Computed values

HSE gives cubic perovskite BaMoO3 [Pm-3m] (+1% uniaxial strain along [001]) a calculated energy band gap of 0.0 eV.
In experiments on Se (rhombohedral (Se6 rings), R-3) at ambient pressure, the band gap is 1.9 eV. r2SCAN+D3(BJ) predicts that cyclohexaselenium (Se) (at p = 6 GPa) has a calculated energy band gap of 1.0 eV.
HSE gives monoclinic Ga3Cd3Sb3SeS2 [Cm] a calculated energy band gap of 0.9 eV.
optB88-vdW gives monoclinic lanthanum gallium selenide LaGaSe2 [P2_1] (at p = 4 GPa) a calculated energy band gap of 0.7 eV.
HSE predicts that rhombohedral Zn4Hg2S5Se [R3m] (biaxially strained by -1% in the (0001) plane) has a calculated energy band gap of 1.5 eV.
HSE predicts that orthorhombic Zr-Ta-Ir-Rh compound Zr6Ta3Ir2Rh [Cmmm] (biaxially strained by +1.5% in the (100) plane) has a calculated energy band gap of 0.0 eV.
r²SCAN gives tetragonal ordered K0.5Rb0.5AgSe [P4mm] a calculated energy band gap of 0.9 eV.
r²SCAN gives trigonal W2HfSiC4 [P3m1] a calculated energy band gap of 0.0 eV.
r²SCAN gives Cs3Rb2AuSb2 [R-3m] a calculated energy band gap of 1.4 eV.
r²SCAN predicts that monoclinic Al4GaInP2As4 [Cm] (+3% biaxial (100) strain at constant perpendicular cell length) has a calculated energy band gap of 1.6 eV.
GGA-PBEsol gives BeMg4Se5 [I-4] a calculated energy band gap of 2.6 eV.
SG4 gives monoclinic CdAg2GeSeTe3 [Cm] (under uniaxial strain of +2% in the [100] direction) a calculated energy band gap of 0.0 eV.
RS-DDH predicts that tetragonal scandium aluminum nitride ScAl2N3 [I-4m2] (ε = -2.25% along [100], all other strain components zero) has a calculated energy band gap of 3.8 eV.
HSE predicts that W2TiSiC4 [P3m1] (+2% biaxial strain in the (0001) plane) has a calculated energy band gap of 0.0 eV.
HSE predicts that tetragonal yttrium chromium gallium carbide YCr2Ga2C [P4/mmm] has a calculated energy band gap of 0.0 eV.
When unstrained SiC (4H, P63mc) is measured, the band gap is 3.28 eV. LDA predicts that hexagonal SiC [P-6m2] (under uniaxial strain of +1% in the [11-20] direction) has a calculated energy band gap of 1.4 eV.
HSE gives YSeO3F [P21/m] (-0.75% uniaxial strain along [100]) a calculated energy band gap of 5.5 eV.
HSE predicts that orthorhombic Cd3S2Se [Immm] (at p = 1 GPa) has a calculated energy band gap of 0.7 eV.
vdW-DF-cx gives rhombohedral francium potassium iodide FrKI2 [R-3m] a calculated energy band gap of 3.7 eV.
When LiVO3 (C2/c) is measured, the band gap is 3.1 eV (powder, 295 K, diffuse reflectance). HSE gives monoclinic lithium vanadium oxide LiVO3 [Cm] a calculated energy band gap of 4.3 eV.
BEEF-vdW gives orthorhombic Ge3Si2C3 [Fmm2] a calculated energy band gap of 0.4 eV.
GGA-PBEsol predicts that monoclinic niobium tungsten tantalum carbide Nb2WTaC4 [Cm] has a calculated energy band gap of 0.0 eV.
HSE predicts that monoclinic AlGa2P2Sb [Cm] (with the lattice vectors of Ga2AlP2As) has a calculated energy band gap of 1.3 eV.
r²SCAN gives Al5P3As2 [Imm2] (at 4 GPa) a calculated energy band gap of 1.7 eV.